DFT results

r²SCAN+rVV10 run on BaMg2Bi2 [P-3m1] finished: E_form = -0.79 eV atom⁻¹
r²SCAN+rVV10 run on C6O3N6 [P21], (10-2) surface, another cut finished: specific surface energy = 0.41 J m-2
r²SCAN+rVV10 run on Ag2CdGeTeSe3 [P1], (0 1 0) surface finished: specific surface energy = 0.40 J m-2
r²SCAN+rVV10 run on PrAsO3 [P21/c] finished: ρ = 6.05 g/cm³, energy above the lowest-energy combination of other phases = -53 meV per atom
DFT-r2SCAN run on ZrTiAl [P63/mmc], interstitial O (remark: in a cell of 18 atoms) finished: O–host binding energy for a single guest atom = 4.45 eV, excess volume of the cell with one added O atom over the pristine cell = 3.9 Å3
DFT-r2SCAN run on MgNiIn [Fddd], (010) surface, no spin finished: workfunction = 3.79 eV
DFT-HSE06 run on grumiplucite (Bi2HgS4) finished: calculated E_g^dir = 1.70 eV, calculated electronic band gap E_g with SOC included = 1.34 eV [experiment: band gap = 1.41 eV (powder, diffuse reflectance)]
DFT-r2SCAN run on Y2ZrN3 [C2/m] finished: V/N = 13.6 Å3/atom